Simulation summary

r2SCAN+rVV10 gives rhombohedral SmBrClF in R3m a cell volume per atom of 23 A^3/atom.
DFT (r2SCAN) gives Ba3TiSn2O9 in P-3m1 a cell volume per atom of 14 A^3/atom.
r2SCAN+rVV10 gives rhombohedral GeSb₃ in R-3m a cell volume per atom of 28 A^3/atom.
r2SCAN+U gives the random-alloy phase of Ba₅V₁.₂₅Co₃.₇₅O₁₄ in C2/m (remark: The cell didn't keep the structure that is given, since the atoms of one kind of site moved 0.35 Å together, so its values are those of a distorted form) a cell volume per atom of 14 A^3/atom.
DFT (r2SCAN) predicts that the random-alloy phase of Sc₀.₇₅Mg₀.₂₅B₂ in P6/mmm has a cell volume per atom of 10 A^3/atom.
r2SCAN+rVV10 gives orthorhombic TlTeF₅ in Pnma a cell volume per atom of 17 A^3/atom. When it is measured, the volume is 17.93 Å³/atom (diffraction).
r2SCAN+rVV10 gives tetragonal CrTiV₂O₁₀ in P-4m2 a cell volume per atom of 13 A^3/atom.
r2SCAN+U gives the random-alloy phase of V₀.₁₂₅Sn₀.₈₇₅O₂ in Cmmm (remark: The cell didn't keep the structure that is given, since the atoms of one kind of site moved 0.13 Å together, so its values are those of a distorted form) a cell volume per atom of 12 A^3/atom.
DFT (r2SCAN) predicts that orthorhombic LaCuSnS₃ in Cmcm has a cell volume per atom of 23 A^3/atom.
DFT (r2SCAN) predicts that monoclinic LaY₃S₆ in P2₁/m has a cell volume per atom of 24 A^3/atom.
r2SCAN+rVV10 gives the random-alloy phase of CdSn₀.₂₅Si₀.₇₅As₂ in I-42d a cell volume per atom of 25 A^3/atom.
DFT (r2SCAN) gives cubic Laves phase GdIr₂ a cell volume per atom of 18 A^3/atom. Measurements on it find a volume of 17.93 Å³/atom (diffraction).
DFT (r2SCAN) gives the random-alloy phase of Co₀.₅Ni₀.₅Si in P2₁3 a cell volume per atom of 11 A^3/atom.
DFT (r2SCAN) predicts that the random-alloy phase of ScAlN (Sc fraction 0.923) in Fm-3m has a cell volume per atom of 11 A^3/atom.
DFT (r2SCAN) gives monoclinic barium iridate in C2/m a cell volume per atom of 14 A^3/atom. Experiment gives BaIrO3 (Pm-3m) a volume of 13.79 Å³/atom (diffraction).
DFT (r2SCAN) gives monoclinic CuMg₅O₆ in C2/m a cell volume per atom of 9 A^3/atom.
DFT (r2SCAN) predicts that a random alloy of Ni0.733Rh0.267Al in Pm-3m has a cell volume per atom of 12 A^3/atom.
r2SCAN+U predicts that monoclinic Sr₃NiScO₆ in C2/c has a cell volume per atom of 13 A^3/atom.
DFT (r2SCAN) predicts that antipovite (Cu₅O₂(PO₄)₂) has a cell volume per atom of 11 A^3/atom. Experimentally, it has a volume of 11.35 Å³/atom (diffraction).
r2SCAN+U predicts that majindeite (Mg₂Mo₃O₈) has a cell volume per atom of 11 A^3/atom. Experiment gives Mg2Mo3O8 (P63mc) a volume of 10.93 Å³/atom (293 K, diffraction).
DFT (r2SCAN) gives the random-alloy phase of B₀.₉₃₃Cr₀.₀₆₇As in F-43m a cell volume per atom of 14 A^3/atom.
r2SCAN+rVV10 gives the random-alloy phase of GaAlSb (Ga fraction 0.489) in F-43m a cell volume per atom of 29 A^3/atom.
r2SCAN+rVV10 predicts that orthorhombic TaO₂I in Cmcm has a cell volume per atom of 19 A^3/atom.
r2SCAN+rVV10 gives TaNS in R-3m a cell volume per atom of 15 A^3/atom.